First-principles data

With r2SCAN, we obtain for the (110) surface plane of cubic ScIrCoGa (F-43m, #216) (10.7 Å thin film) (remark: doubtful) a DOS near E_F (about ±0.2 eV) of 0.479 states/eV per atom, a spin polarization ratio near the Fermi energy of -0.62 % and a largest atomic spin magnetic moment of 1.481 μ_B.
With LDA, we obtain for a neutral Se vacancy (V_Se) (site 2 of 4) in monoclinic Pb6SnSe4Te3 (Cm, #8) (simulation box of 42 atoms) a calculated occupied-unoccupied gap of 0.152 eV.
With MACE-MPA-0 (machine-learned potential), we obtain for the (110) surface plane of tetragonal TiIr2In (P4/mmm, #123) (4.2 Å thin film) a specific surface energy of 1.61 J/m².
Calculations on the (010) surface plane of orthorhombic Cd3Se2Te (Imm2, #44) (13.2 Å thin film) with HISS yield a calculated bandgap of 2.08 eV.
With r2SCAN+rVV10, we obtain for a neutral Sr vacancy (V_Sr) in trigonal SrInP (P3m1, #156) (simulation box of 27 atoms) a calculated largest energy gap near the Fermi level of 0.620 eV and a calculated occupied-unoccupied gap of 0.000 eV.
With r2SCAN+D4, we obtain for a Si-for-Sb substitution (Si_Sb) (site 3 of 7) in triclinic In2Ga2Al3Sb7 (P1, #1) (on 1 of 14 sublattice sites) a calculated largest energy gap near the Fermi level of 0.927 eV and a calculated occupied-unoccupied gap of 0.000 eV.
Calculations on a Bi-for-In substitution (Bi_In) in chalcopyrite silver indium ditelluride (on 1 of 10 sublattice sites) with PET-OMat-S (machine-learned potential) yield a ΔE_sub of 0.98 eV.
With r2SCAN+SOC, we obtain for L21 Co2FeAl a DOS near E_F (about ±0.4 eV) of 0.356 states/eV per atom, a largest atomic spin magnetic moment of 2.904 μ_B and a maximum magnitude of the site-projected orbital moment of 0.039 μ_B. In experiments on CoFe0.5Al0.5 (Pm-3m), the ordered moment is 2.68 μB (film, 10 nm, for Fe, 300 K, XMCD sum rules).